DFT results

formula  space group  theory  volume [Å³/atom]  measured
BaLaCdTaO6  #8  r²SCAN  14.4  -
MnNi5As  #123  r²SCAN  12.0  -
RbZnPuTe3  Cmcm  r2SCAN+rVV10  34.8  -
FrTl4Cl5  #71  r2SCAN+rVV10  34.4  -
C8H10FeN4O6S2  #2  r2SCAN+rVV10  9.8  volume 10.16 Å³/atom (300 K, diffraction)
K3MnRh3S8  #166  r²SCAN  21.1  -
Sc4IrGa12  #229  r²SCAN  16.9  -
LaPaN2Te  #107  r²SCAN  21.1  -
Zr2RhZn  #38  r²SCAN  18.5  -
BaHgS2  #26  r2SCAN+rVV10  27.8  volume 27.86 Å³/atom (296 K, diffraction)
LaY2Ir  #62  r²SCAN  28.8  -
Ne (neon)  #225  r2SCAN+rVV10  16.3  -